Calculated properties

| formula | symmetry | system | method | remark | result | experimental value |
|---|---|---|---|---|---|---|
| La4Ba3O9 | R3 | - | r²SCAN | - | static εr 28.9 | - |
| SnZnPbS3 | P3m1 | - | GGA-PBEsol | - | minimum optical phonon frequency ω_min at the Γ point (imaginary modes negative) 41.83 cm⁻¹ | - |
| Fr2Li3I2Br3 | C2/m | - | GAM | doubtful: it includes the strain energy of another functional's geometry | formation energy -1.47 eV/atom | - |
| GeC | Imm2 | - | r²SCAN | - | lattice constant a 3.235 Å; lattice parameter b 9.559 Å; length of lattice vector c 4.718 Å; ρ 5.780 g/cc; ⟨dNN⟩ 1.799 Å | - |
| RuTi2Si2 | Immm | - | DFT-LDA | - | near-Fermi-level density of states (DOS, window half-width ≈ 0.2 eV) 0.655 states/eV per atom | - |
| NbZrSe4 | I-4m2 | uniaxial strain ∥ [001]: -1.5% | TASK | - | near-Fermi-level density of states (DOS, window half-width ≈ 0.2 eV) 0.363 states/eV per atom | - |
| ordered In0.25Al0.25Ga0.5P | Pmm2 | - | r²SCAN | - | mean electronic dielectric constant ε∞ 8.936; static refractive index n(0) averaged over directions 2.989 | - |
| Hg5Mg2S7 | R3m | - | GGA-PBEsol | - | GH 16.08 GPa; isotropic Young's modulus in the Voigt–Reuss–Hill (VRH) scheme 44.23 GPa; elastic stiffness constant C11 87.91 GPa; elastic stiffness constant C12 49.66 GPa; elastic stiffness constant C13 42.01 GPa; elastic stiffness constant C33 88.49 GPa | - |
| AgF2 | P2_1/c | ε_biax = +1% in the (001) plane, all other strains zero | HSE | - | near-Fermi-level density of states (DOS, window half-width ≈ 0.2 eV) 0.402 states/eV per atom; strain energy 0.844 meV/atom; mean in-plane normal stress in the tension-positive convention 0.750 GPa | - |
| Pt6VTa | Cmmm | ε_biax = +2.4% in the (001) plane, all other strains zero | GGA-PBEsol | - | theoretical electronic band gap 0.00 eV | - |
| ordered Sn0.75Ge0.25 | P-4m2 | - | GFN1-xTB (tight binding) | - | mixing energy relative to Ge and Sn in the Fd-3m structure -182.1 meV/atom | - |
| Al4W2Nb5Ti | I4mm | - | r²SCAN | - | formation energy -0.19 eV/atom | - |
| AlLiNa2I4 | I4/mmm | - | PET-OMat-S (machine-learned potential) | - | elastic stiffness constant C44 6.70 GPa; ν (Hill average) 0.265; polycrystalline longitudinal sound velocity 2.704 km s⁻¹; S-wave velocity of the polycrystalline material 1.529 km s⁻¹; Debye temperature from elastic constants 156.9 K | - |
| InZn3ScO6 | R3m | at 2 GPa | r²SCAN | - | minimum optical phonon frequency ω_min at the Γ point (imaginary modes negative) 55.93 cm⁻¹; mean electronic dielectric constant ε∞ 4.164; static refractive index n(0) averaged over directions 2.041 | - |
| ordered Cs0.5Na0.5ZnP | P-3m1 | - | GGA-PBEsol | - | incompressibility 42 GPa | - |
| ordered Sn0.25Si0.25Ge0.5 | R3m | -1.5% equibiaxial strain in (0001) | SevenNet-l3i5 (machine-learned potential) | - | strain energy 4.117 meV/atom; mean in-plane normal stress in the tension-positive convention -1.769 GPa | - |
| corundum-type In2O3 | - | - | DFT-LDA | - | atomic volume 12.6 Å3/atom | volume 12.61 Å³/atom (diffraction) |
| SrPbCu4O4 | I-4m2 | - | MACE-MPA-0 (machine-learned potential) | - | atomic volume 15.4 Å3/atom | - |
| ordered Mg0.5Cd0.5Se | P-4m2 | -1.5% equibiaxial strain in (100) | r²SCAN | - | length of lattice vector c 11.86 Å; ρ 4.510 g/cc; ⟨dNN⟩ 2.590 Å; shortest Mg–X distance (X in the first shell) 2.557 Å; distance from magnesium to the furthest atom in its first coordination sphere 2.577 Å; εzz (z normal to the (100) plane) 1.496 % | - |
| LiO2Cl | Cmcm | - | rev-vdW-DF2 | doubtful: the differences between the cells may be largely numerical noise or rounding | minimum optical phonon frequency ω_min at the Γ point (imaginary modes negative) 94.11 cm⁻¹ | - |
| TaSiAs | P4/nmm | - | GGA-PBEsol | without LO-TO splitting | highest phonon wavenumber at q = 0 (without LO–TO splitting) 429 cm⁻¹ | TaSiAs (P4/nmm): highest zone-centre phonon 420 cm⁻¹ (nanostructure, Raman) |
| GaPtMgCaO6 | R3 | - | GGA-PBEsol | - | formation energy -1.78 eV/atom | - |
| RuTaC | P-62m | - | WC | doubtful: it includes the strain energy of another functional's geometry | formation energy 0.02 eV/atom | - |
| ZrTiSb | P4/nmm | - | GGA-PBEsol | without LO-TO splitting | highest phonon wavenumber at q = 0 (without LO–TO splitting) 309 cm⁻¹ | - |